## KRbSnI6 (Pc, monoclinic)
DFT-r2SCAN results
ΔHf: -1.16 eV per atom

## MgPtIn, (110)-oriented film, around 11 Å in thickness
HISS+SOC results
calculated band gap: 0.00 eV

## Y3As2Bi(10-10) (P-3m1, trigonal), t_film = 3.6 Å
DFT-r2SCAN results
average DOS within approximately ±0.2 eV of the Fermi level: 0.202 states/eV per atom

## TlFeBr4 (Pnna), (001) surface, 10.1 Å film
DFT-HSE06 results
remark: not the ground state
surface energy per unit area: 0.02 J/m^2

## TlCr5S8 (C2/m), neutral S vacancy (site 3 of 4), 28-atom cell
r²SCAN+rVV10 results
remark: not the ground state
calculated maximum gap around the Fermi energy: 0.201 eV
calculated E_LUMO − E_HOMO: 0.066 eV

## Gd2Mo3O12 (P-421m)
DFT-r2SCAN results
ΔHf: -2.74 eV per atom

## Pd3Se2(0001) (R32, rhombohedral), t_film = 5.2 Å
optB88-vdW results
remark: doubtful: it includes the strain energy of another functional's geometry
surface energy per unit area: 1.06 J/m^2

## Ca2CdAsBi(100) (Cmc2_1, orthorhombic), t_film = 6.7 Å
DFT-HSE06 results
ionization energy: 4.18 eV

## MgNiGa (P-62m)
DFT-PBEsol results
average DOS within approximately ±0.4 eV of the Fermi level: 0.488 states/eV per atom

## ZrTi2C3(110) (I4/mmm, tetragonal), t_film = 4.4 Å
DFT-PBEsol results
average DOS within approximately ±0.2 eV of the Fermi level: 0.230 states/eV per atom

## W2RuPt(100) (I4/mmm, tetragonal), t_film = 5.8 Å
DFT-HSE06 results
remark: doubtful: it includes the strain energy of another functional's geometry
surface energy per unit area: 3.69 J/m^2

## M-GdNbO4
DFT-HSE06 results
remark: doubtful: it includes the strain energy of another functional's geometry
ΔHf: -3.24 eV per atom

## BaNbO3 (P63/mmc)
DFT-r2SCAN results
unit cell dimension a: 5.975 angstrom
unit-cell edge length c: 9.414 angstrom

## Cu3O (P-31m)
r²SCAN+D4 results
remark: doubtful: it includes the strain energy of another functional's geometry
ΔHf: -0.27 eV per atom

## TaMoS3Se (R3m)
DFT (LDA) results
average DOS within approximately ±0.4 eV of the Fermi level: 0.376 states/eV per atom

## In4GaP3Sb2 (Imm2)
DFT-r2SCAN results
volume per atom: 28.1 Å³/atom

## V (Im-3m)
DFT-HSE06 results
average DOS within approximately ±0.4 eV of the Fermi level: 1.283 states/eV per atom

## Ca2Ni4InSi3 (P-4m2, tetragonal), neutral vacant Ca site (Va_Ca), relative to the pure elements, supercell of 30 atoms
PET-OMat-S (machine-learned potential) results
defect formation enthalpy ΔHf: 3.21 eV

## YNiZn3 (P21/m), (010) surface, 4.0 Å film
PBEsol+DMFT results
calculated band gap: 0.00 eV

## GeSi5 (P2, monoclinic), C substitutional on Ge (C_Ge), on 1 of 8 sublattice sites
r²SCAN+rVV10+SOC results
remark: doubtful: it includes the strain energy of another functional's geometry
substitutional energy: 1.19 eV

## VCr2Mn3 (P4/mmm, tetragonal)
SG4 results
average DOS within approximately ±0.4 eV of the Fermi level: 1.336 states/eV per atom

## ThCoSb (F-43m, cubic), Ni substitutional on Co (Ni_Co), on 1 of 8 sublattice sites
DFT-r2SCAN results
substitutional energy: -0.21 eV

## 1T-PtS2, B substitutional on Pt (B_Pt), on 1 of 9 sublattice sites
DFT-HSE06 results
calculated maximum gap around the Fermi energy: 0.776 eV
calculated E_LUMO − E_HOMO: 0.000 eV
lab value: undoped PtS2 (P-3m1): band gap 0.95 eV (layer-type structure)

## MoPt3 (P4/mmm)
DFT-r2SCAN results
unit cell dimension a: 2.755 angstrom
unit-cell edge length c: 8.014 angstrom
lab value: a = 3.897, c = 3.936 Å

## PdAl3 (Pnma, orthorhombic), Ga substitutional on Al (Ga_Al) (9-fold site), on 1 of 24 sublattice sites
r²SCAN+SOC results
average DOS within approximately ±0.4 eV of the Fermi level: 0.246 states/eV per atom

## SrMnAsO6 (P312, trigonal), neutral interstitial O (O_i), supercell size: 27 atoms
HISS results
M_tot per cell: 6 Bohr magnetons
largest atomic spin magnetic moment: 2.728 Bohr magnetons

## NaInGe (F-43m), Mg substituting for Na, 1 in 8
AM05 results
remark: doubtful: it includes the strain energy of another functional's geometry
substitutional energy: 0.15 eV

## Rh2Pt(100) (I4/mmm, tetragonal), t_film = 9.5 Å
HSE12 results
remark: doubtful
average DOS within approximately ±0.2 eV of the Fermi level: 0.784 states/eV per atom

## V3Mo3B4 (C2, monoclinic), Cr substitutional on vanadium (Cr_V) (6-fold site), on 1 of 9 sublattice sites
HSE03 results
average DOS within approximately ±0.4 eV of the Fermi level: 0.366 states/eV per atom

## In2Si2O7 (Fd-3m)
DFT-HSE06 results
unit cell dimension a: 9.411 angstrom
lab value: a = 9.413 Å (powder, X-ray diffraction)

## In2GaAl4P7 (Imm2), neutral In vacancy, 28-atom cell, from the pure elements
DFT-r2SCAN results
defect formation enthalpy ΔHf: 4.65 eV

## Y3VPd12 (P4/mmm, tetragonal), neutral Y-on-Pd antisite (Y_Pd) (site 2 of 5), supercell size: 32 atoms
r²SCAN+rVV10 results
average DOS within approximately ±0.4 eV of the Fermi level: 0.416 states/eV per atom
spin polarization near EF: 27.30 %
M_tot per cell: 4.268 Bohr magnetons
largest atomic spin magnetic moment: 2.124 Bohr magnetons